C5H5N3O (space group P-1), external pressure of 4 GPa by MACE-MPA-0+D3(BJ) (machine-learned potential) -> volume 8.4 Å^3/atom; vs expt.: C5H5N3O (P-1) at ambient pressure: volume 9.62 Å³/atom (122 K, diffraction)